First-principles data

Crystal, Symmetry, Case, experiment, Functional, Remark, Highest phonon wavenumber at q = 0 (without LO–TO splitting) [1/cm]
VMoN2, P-3m1, -, -, CHGNet 0.3.0 (machine-learned potential), without LO-TO splitting, 488
MgGeO3 ilmenite, -, -, "highest zone-centre phonon 722 cm⁻¹ (powder, Raman and infrared spectroscopy)", DFT (PBE), without LO-TO splitting, 666
indium aluminum nitride InAlN2, "R3m, no. 160", -, -, PET-OMat-S (machine-learned potential), without LO-TO splitting, 703
tungsten molybdenum oxide W3MoO12, "P4, no. 75", biaxially strained by -3% in the (001) plane, -, DFT (PBE), without LO-TO splitting, 1038
PtGe3Se2Te2, "C2/m, no. 12", -, -, MACE-MPA-0 (machine-learned potential), without LO-TO splitting, 157
zirconium sulfide ZrS2, "Fm-3m, no. 225", -, ZrS2 (P-3m1): highest zone-centre phonon 335 cm⁻¹ (Raman at room temperature), DFT (PBEsol), without LO-TO splitting, 262
SrCa3Zn2P4, Amm2, -, -, PET-MAD-S 1.6 (machine-learned potential), without LO-TO splitting, 428
NbW3Se8, P-6m2, +1% biaxial strain in the (0001) plane, -, rVV10, without LO-TO splitting, 296